DFT results

[rVV10] trigonal VZrBr6 (P-31m, #162), under an applied pressure of 3 GPa: computed electronic band gap = 0.32 eV
[GFN1-xTB (tight binding)] trigonal MoSi3C4 (P3m1, #156): volume per atom = 12.0 A^3/atom
[r2SCAN] tetragonal PbLi2GeS4 (I-42m, #121), uniaxial strain ε = -2.4% along [001]: cell length a = 6.571 Å, c = 7.683 Å, mass density = 4.225 g/cm3, mean nearest-neighbour distance = 2.388 Å, shortest bond length from Pb to its first coordination sphere = 3.092 Å, distance from lead to the furthest atom in its first coordination sphere = 3.161 Å; vs expt.: unstrained PbLi2GeS4 (I-42m): a = 6.522, c = 7.76 Å; unstrained PbLi2GeS4 (tetragonal, I-42m): density = 4.244 g/cm³ (173 K, calculated from X-ray cell)
[HSE06] rhombohedral TlBiSe2 (thallium bismuth selenide) (R3m, #160): volume per atom = 30.5 A^3/atom
[r2SCAN] monoclinic InB3N4 (Cm, #8): volume per atom = 8.7 A^3/atom
[PET-OMAD-S+D3(BJ) (machine-learned potential)] triclinic AlTlCu2SeS3 (P1, #1) (remark: without LO-TO splitting): highest-frequency Γ mode without LO–TO splitting = 425 cm-1
[r2SCAN] CaOCl (C2/m): mass density = 2.493 g/cm3, mean nearest-neighbour distance = 2.200 Å, cell length a = 6.560 Å, cell parameter along the b axis = 4.076 Å, cell angle beta (conventional cell) = 95.39 deg, average Cl-site bond length (10 nearest neighbors) = 3.356 Å
[MACE-MPA-0 (machine-learned potential)] ScCd3AlO6 (R3m): elastic stiffness constant C44 = 17.35 GPa, ν_VRH = 0.389, longitudinal wave speed c_L in a polycrystal = 5.457 km s⁻¹, S-wave velocity of the polycrystalline material = 2.324 km s⁻¹, Debye temperature (elastic) = 326.3 K
[PBEsol] GaAl3N2As2 (P3m1): E_form = -0.38 eV atom⁻¹
[PBEsol] monoclinic RbIBr (C2/m, #12): Debye temperature (elastic) = 98.15 K
[r2SCAN+SOC] Lu2Mg (P63/mmc): E_form = 0.02 eV atom⁻¹
[MS1] orthorhombic Al2InPAs2 (Imm2, #44): volume per atom = 24.0 A^3/atom
[HISS] Mg2GeSi (Amm2): computed electronic band gap = 0.00 eV
[MACE-MPA-0 (machine-learned potential)] tetragonal Ga2Fe2La (I4/mmm, #139): lowest zone-centre optic mode frequency (negative when imaginary) = 23.20 cm-1
[r2SCAN] rhombohedral CdAu2Sr (R-3m, #166), lattice parameters set to SrAu2In values: ρ_ph(300 K) in the ab plane = 9.672 μΩ·cm, phonon contribution to the c-axis resistivity at 300 K = 34.77 μΩ·cm, λ = 0.390, average distance an electron travels between collisions at 300 K = 11.40 nm
[r2SCAN] cubic AgNi7 (Fm-3m, #225) (remark: doubtful): density of states N(E) averaged over approximately E_F ± 0.2 eV = 1.175 states/eV per atom
[PET-MAD-S 1.6 (machine-learned potential)] monoclinic In3Tl2Cl2Br3 (Cm, #8): E_form = -0.96 eV atom⁻¹
[optB88-vdW] 3R-niobium disulfide, +1% biaxial strain parallel to (0001), zero out-of-plane strain (remark: without LO-TO splitting): highest-frequency Γ mode without LO–TO splitting = 372 cm-1; vs expt.: unstrained NbS2 (3-layer polytype, R3m): highest zone-centre phonon = 450 cm⁻¹ (Raman spectroscopy)
[r2SCAN] trigonal LuCa2S3 (P-3m1, #164): lowest zone-centre optic mode frequency (negative when imaginary) = 104.0 cm-1
[rVV10] Sn3PtS4Se2Te2 (P1): E_form = -0.35 eV atom⁻¹
[AM05] monoclinic Rb2SiF2Cl4 (C2/m, #12) (remark: doubtful): directionally averaged hole effective mass (harmonic mean) = 1.540 m₀
[PET-OMat-S (machine-learned potential)] rhombohedral ZnCd2Mg2Te5 (R3m, #160), +3.38% shear, axes [0001] and [1-100]: elastic strain energy = 1.267 meV atom⁻¹, shear component of the stress tensor = 0.374 GPa
[r2SCAN] monoclinic HfMg2O4 (C2/m, #12), (100) biaxial strain, ε = -1.5%: volume per atom = 12.6 A^3/atom
[r2SCAN+D3(BJ)] orthorhombic Sc3MgO (Pmmm, #47): volume per atom = 18.3 A^3/atom
[HSE06] cubic ScGd3O (Pm-3m, #221), under an applied pressure of 1.5 GPa (remark: not the ground state): computed electronic band gap = 0.00 eV
[evGW0@r2SCAN] YNbS4 (C2/c): computed electronic band gap = 1.17 eV
[rVV10] trigonal Mo4STe7 (P3m1, #156), uniaxial strain ε = -2% along [0001] (remark: without LO-TO splitting): highest-frequency Γ mode without LO–TO splitting = 345 cm-1
[HSE06] orthorhombic Ge3HfO8 (Cmmm, #65): computed electronic band gap = 3.86 eV
[BEEF-vdW] AcSCl (F-43m), +0.5% biaxial strain in the (111) plane: volume per atom = 29.9 A^3/atom
[r2SCAN] rhombohedral SrBaRbO6Cl (R3m, #160): volume per atom = 16.1 A^3/atom
[r2SCAN] tetragonal K3CsH4 (I4/mmm, #139), (001) biaxial strain, ε = +2.4%: strain perpendicular to the (001) plane = -0.738 %
[r2SCAN+D3(BJ)] SbS2 (C2/m), +1% biaxial strain in the (001) plane: lowest zone-centre optic mode frequency (negative when imaginary) = 21.15 cm-1